First-principles data

compound & space group & functional & result & measured \\
\hline
Ac2MnVO6 & No. 148 & r2SCAN+rVV10 & net moment 0.60 μB per atom & - \\
cubic perovskite BaFeO3 & - & r2SCAN & largest atomic moment 3.29 μB; magnetisation 0.76 T; size of the spin polarisation at Fermi level 98 %; lead of parallel spins over the best other order 14 meV per magnetic atom & saturation moment per atom = 0.7 μB (cubic perovskite, powder, in a saturating field, magnetisation) \\
NiZr3S6 & No. 148 & r2SCAN & energy of formation -1.57 eV per atom & - \\
CaCuSi & Imm2 & r2SCAN & net moment 0.00 μB per atom & - \\